HSE06@PBE gives InGa3Se3S (space group P3m1) (-0.8% biaxial strain in the (0001) plane) a calculated minimum direct band gap of 1.599 eV.
In experiments on KInS2 (C2/c), the volume is 27.91 Å³/atom (diffraction). DFT (PBEsol) predicts that KInS2 (space group R-3m) has a cell volume per atom of 23.4 Å³ per atom.
DFT (PBEsol) gives B20 CoSi (-1% uniaxial strain along [001]) a cell volume per atom of 10.6 Å³ per atom.
PBE+U gives YIn2Cu3O6 (space group C2/m, #12) a cell volume per atom of 15.0 Å³ per atom.
r2SCAN+rVV10 gives ordered SnSe0.75S1.25 (space group Cm, #8) a hole effective mass (harmonic mean over directions) of 0.618 m_0.
PW91 predicts that CsKWF6 (space group F-43m, #216) has an electronic DOS in a window of about ±0.2 eV centered on the Fermi energy of 1.632 states/eV per atom.
As measured, Ir (Fm-3m) has a C44 of 270 GPa (0 K), a Poisson's ratio of 0.26 (fcc, 293 K), a longitudinal speed of sound of 5.38 km/s (298 K), a transverse speed of sound of 3042 m/s (polycrystal, 293 K) and a Debye temperature of 430 K (fcc). DFT (r2SCAN) predicts that fcc Ir (space group Fm-3m, #225) has a single-crystal elastic constant C44 of 273.0 GPa, a VRH Poisson's ratio of 0.242, a polycrystalline longitudinal sound velocity of 5.574 km/s, a transverse sound velocity vt of the polycrystalline aggregate of 3.250 km/s and a Debye temperature (elastic) of 442.2 K.
PET-OMat-S (machine-learned potential) gives Ti2MnIr (space group P4/mmm, #123) a shear modulus (VRH average) of 98.00 GPa, a polycrystalline Young's modulus (Hill) of 253.4 GPa, a single-crystal elastic constant C11 of 358.1 GPa, a single-crystal elastic constant C12 of 116.8 GPa, a single-crystal elastic constant C13 of 126.2 GPa and a single-crystal elastic constant C33 of 380.1 GPa.